* antifluorite Li2O, shear strain of +2.25% between the [001] and [110] directions: r2SCAN (remark: without LO-TO splitting) highest Γ-point phonon frequency 549 cm-1; vs experiment: unstrained Li2O (antifluorite, Fm-3m): highest zone-centre phonon 520 cm⁻¹ (powder, Raman spectroscopy)
* Si7C (space group I-42m), at 7.5 GPa: r2SCAN dilatation ΔV/V -5.534 %
* rhombohedral Zr2WTi3 (space group R-3m, #166): PET-OMat-S (machine-learned potential) (remark: without LO-TO splitting) highest Γ-point phonon frequency 276 cm-1
* LiY2AuO2Te2 (space group P-4m2): MACE-MPA-0 (machine-learned potential) (remark: without LO-TO splitting) highest Γ-point phonon frequency 423 cm-1